## ordered Si0.5Ge0.5 (I-4m2)
GFN1-xTB (tight binding) results
Debye characteristic temperature from elastic data: 385.0 K

## VNbO4 (Cm)
DFT-r2SCAN results
DOS within ~0.4 eV of EF: 0.222 states/eV per atom
DOS spin polarization near EF: 66.28 %
largest atomic spin magnetic moment: 1.775 μ_B

## SrCuN (P63/mmc)
MACE-MPA-0 (machine-learned potential) results
bulk elastic modulus: 79 GPa

## Y2Se3 (R-3m)
PBE+D3(BJ) results
V/N: 27.5 Å³/atom

## W2MoTaN4 (P3m1), -3.6% uniaxial strain along [1-100], other dimensions held
DFT-PBEsol results
remark: doubtful
E(ε) − E(0): 29.59 meV atom⁻¹

## bcc molybdenum, pressurized to 8 GPa
spline MEAM (force field) results
V/N: 15.4 Å³/atom
expt.: Mo (Im-3m) at ambient pressure: volume = 15.57 Å³/atom (diffraction)

## ordered H2Mg0.5Zn0.5O2 (C2/m), lattice parameters set to H4MgCdO4 values
PBE+D3(BJ) results
lowest optical phonon frequency at Γ (imaginary shown as negative): 130.7 cm⁻¹
mean high-frequency relative permittivity: 2.983
zero-frequency electronic refractive index (directional average): 1.727

## TiGeSi2N4O2 (P1), +2% uniaxial strain along [010]
HSEsol results
computed minimum direct band gap: 4.112 eV

## MgPt (P213)
DFT-PBEsol results
V/N: 15.9 Å³/atom

## TaWSe4 (P-3m1)
vdW-DF results
DOS within ~0.4 eV of EF: 0.350 states/eV per atom

## CsCl-type SiRu (Pm-3m)
PET-OMat-S (machine-learned potential) results
Voigt–Reuss–Hill shear modulus: 118.0 GPa
VRH Young's modulus: 305.6 GPa
C11: 493.6 GPa
C12: 126.3 GPa
C44: 87.07 GPa
Poisson's ratio (Hill): 0.295

## In4GaN2As3 (R3m)
PET-MAD-S 1.6 (machine-learned potential) results
Voigt–Reuss–Hill shear modulus: 33.46 GPa
VRH Young's modulus: 87.65 GPa
C11: 124.5 GPa
C12: 49.85 GPa
C13: 46.50 GPa
C33: 160.6 GPa

## NbNO (I41md), +3% biaxial strain in the (001) plane
DFT-PBE results
E(ε) − E(0): 24.84 meV atom⁻¹
average in-plane stress (tensile positive): 9.858 GPa

## vanadyl arsenate (Pmn21), (001) in-plane biaxial strain of -2.25%
PBE+D3(BJ) results
V/N: 12.8 Å³/atom
expt.: unstrained VAsO5 (P21/c): volume = 11.92 Å³/atom (298 K, diffraction)

## FeCoPtNi (Pmmm)
DFT-r2SCAN results
remark: doubtful: it includes the strain energy of another functional's geometry
ΔHf: -0.22 eV atom⁻¹

## PbFeO2 (P4/mmm)
MACE-MPA-0 (machine-learned potential) results
remark: doubtful: it relaxed to a cell whose proportions differ from the given one's by over 8%
V/N: 15.1 Å³/atom